Calculated properties

Q: What does PBEsol give for the (101) surface plane of Ca$_2$LaAu$_2$ intermetallic (P4/mbm, tetragonal) (slab thickness = 7.6 Å)?
A: The surface energy is 0.90 J/m2.

Task: estimate the HSE06 result for a Pd dopant on a Ni site (Pd$_\text{Ni}$) in FeNiAu$_2$ intermetallic (P4mm, tetragonal) (site fraction 1/8) (remark: doubtful: it includes the strain energy of another functional's geometry).
Answer: substitution energy -0.53 eV

Q: What does r²SCAN give for neutral antisite Ni on the Pd sublattice (Ni$_\text{Pd}$) (next to 2 Cu, 2 Ni and 8 Pd) in Pd$_6$NiCu intermetallic (P4/mmm, tetragonal) (32-site supercell) (remark: doubtful: the cells may be in different spin or electronic states, so their differences needn't come from the stated change)?
A: The largest shift of a host atom is 0.069 Å.

Task: estimate the HSE06 result for the lanthanum zirconium oxide La$_2$ZrO$_5$ (Cmcm, orthorhombic).
Answer: lattice constant a 4.209 Å, lattice constant b 11.96 Å and lattice constant c 11.18 Å

Q: What does LDA give for the (100) surface plane of TiCoAl intermetallic (Cmcm, orthorhombic) (slab thickness = 7.7 Å)?
A: The work function is 3.81 eV.

Task: estimate the SevenNet-l3i5 (machine-learned potential) result for AgCu$_8$ intermetallic (R$\bar{3}$, rhombohedral).
Answer: volume 12.5 Å³/atom

Task: estimate the HSE06 result for the (11$\bar{2}$0) surface plane of iridium trioxide (R$\bar{3}$c, rhombohedral) (slab thickness = 9.6 Å).
Answer: work function 7.00 eV

Task: estimate the MACE-MPA-0 (machine-learned potential) result for the (100) surface plane of SrAg$_2$Al$_2$ intermetallic (I4/mmm, tetragonal) (slab thickness = 4.3 Å).
Answer: surface energy 0.77 J/m2

Task: estimate the r²SCAN result for the (11$\bar{2}$0) surface plane of Rb$_4$SSe (R$\bar{3}$m, rhombohedral) (slab thickness = 11.0 Å).
Answer: computed smallest direct gap 2.042 eV

Task: estimate the HSE06 result for neutral antisite Y on the In sublattice (Y$_\text{In}$) in a sheet of yttrium indium iodide YInI$_6$ (32-site supercell).
Answer: ionization energy 7.21 eV

Q: What does r²SCAN give for the (0001) surface plane of neptunium tribromide (P6$_3$/m, hexagonal) (slab thickness = 8.7 Å)?
A: The ionization energy is 5.42 eV.

Task: estimate the mTASK result for Al$_5$P$_3$AsSb (R3m, rhombohedral).
Answer: hole mass (harmonic mean over directions) 0.300 m_e

Q: What does vdW-DF-cx give for neutral antisite W on the Te sublattice (W$_\text{Te}$) (site 3 of 4) in Nb$_2$WSe$_2$Te$_4$ (P3m1, trigonal) (36-site supercell)?
A: The density of states within about 0.4 eV of the Fermi level is 0.504 states/eV per atom.

Task: estimate the HSE06 result for the (11$\bar{2}$0) surface plane of LaIrAl$_2$ intermetallic (R3m, rhombohedral) (slab thickness = 8.7 Å).
Answer: density of states within about 0.2 eV of the Fermi level 0.422 states/eV per atom

Task: estimate the HSE06 result for the (010) surface of Mg2Cd2S3Se (Cm) (6.2 Å film).
Answer: electron affinity 3.26 eV

Task: estimate the r²SCAN result for the (10$\bar{1}$0) surface plane of YScPt intermetallic (P$\bar{6}$2m, hexagonal) (slab thickness = 18.3 Å).
Answer: density of states within about 0.2 eV of the Fermi level 1.036 states/eV per atom

Task: estimate the r²SCAN result for a neutral vacancy on the Te sublattice (V$_\text{Te}$) in Ag$_2$HgSnS$_3$Te (Cm, monoclinic) (32 atoms per supercell, pure elements as reference).
Answer: defect formation energy 0.95 eV

Task: estimate the r2SCAN+D3(BJ)-ATM result for a P dopant on a Ti site (P$_\text{Ti}$) in columbite titania (site fraction 1/16).
Answer: computed widest gap near the Fermi level 2.827 eV and computed gap between filled and empty levels 0.000 eV
As measured, TiO2 (Pbcn) has an optical gap of 3.18 eV (nanostructure, roughly, taken as an indirect gap, at an unstated temperature, by EELS and diffuse reflectance, on a nanocrystalline powder).

Task: estimate the LDA result for Cd3ZnS3Te (Cm) (remark: doubtful: the gap is so narrow that the bands may be inverted).
Answer: hole mass (harmonic mean over directions) 0.172 m_e

Q: What does HSEsol give for WOF$_3$ (Cmcm, orthorhombic)?
A: The density of states within about 0.2 eV of the Fermi level is 0.481 states/eV per atom.

Task: estimate the r²SCAN result for a neutral O vacancy (next to 2 B) in Ba2PbB6O12 (R-3) (42-atom cell, from the pure elements).
Answer: defect formation energy 5.69 eV

Task: estimate the r²SCAN result for a Pb dopant on an Al site (Pb$_\text{Al}$) (site 7 of 7) in Ti$_5$Al$_{11}$ intermetallic (P4mm, tetragonal) (site fraction 1/22).
Answer: lattice constant a 3.930 Å, lattice constant c 16.59 Å, mean distance from the doped site to its 12 nearest neighbours 2.918 Å and change in volume per atom 2.156 %

Task: estimate the HSE06 result for a Pd dopant on a Li site (Pd$_\text{Li}$) (3-fold site) in lithia (Pnma, orthorhombic) (Pd doping level: 6.25%) (remark: doubtful).
Answer: computed widest gap near the Fermi level 2.834 eV
In experiments on undoped Li2O (Fm-3m), the band gap is 8.0 eV (single crystal).

Task: estimate the SCAN+rVV10 result for a two-dimensional (2D) nanosheet of mercury platinum chloride HgPtCl$_6$ (C2/m, monoclinic) (1-layer-thick film).
Answer: cleavage energy 0.23 J/m2

Task: estimate the SCAN+rVV10 result for a Cd dopant on an In site (Cd$_\text{In}$) (site 3 of 3) in indium gallium selenide In$_3$GaSe$_4$ (P$\bar{1}$, triclinic) (site fraction 1/12) (remark: doubtful: it includes the strain energy of another functional's geometry).
Answer: substitution energy 0.78 eV

Task: estimate the r2SCAN+rVV10 result for the cobalt iridium aluminum oxide CoIrAl$_2$O$_8$ (Immm, orthorhombic).
Answer: energy of formation -1.91 eV/atom

Task: estimate the HSE06 result for a sheet of Mn2Ga2Se5 (P-3m1) (1 layer) (remark: not the ground state; doubtful: it includes the strain energy of another functional's geometry).
Answer: energy of formation -0.84 eV/atom

Task: estimate the PBEsol result for the (110) surface of SnSiGe2 (Imm2) (7.8 Å film, hydrogen-capped).
Answer: electron affinity 3.32 eV

Task: estimate the r2SCAN+rVV10 result for a Cl dopant on an O site (Cl$_\text{O}$) (site 1 of 3) in a sheet of SnI$_2$O$_6$F$_2$ (site fraction 1/18) (remark: doubtful).
Answer: ionization energy 6.32 eV

Task: estimate the HSE06 result for the (0001) surface plane of trigonal Na$_3$InCl$_6$ (P$\bar{3}$1c, trigonal) (slab thickness = 18.5 Å).
Answer: electron affinity 4.05 eV

Q: What does HSE06 give for the titanium ruthenium cobalt germanide TiRuCoGe (F$\bar{4}$3m, cubic) (remark: doubtful: it includes the strain energy of another functional's geometry)?
A: The energy of formation is -0.71 eV/atom.

Q: What does EAM (force field) give for the (10-11) surface of Ti3Al (P63/mmc) (6.7 Å film)?
A: The surface energy is 1.55 J/m2.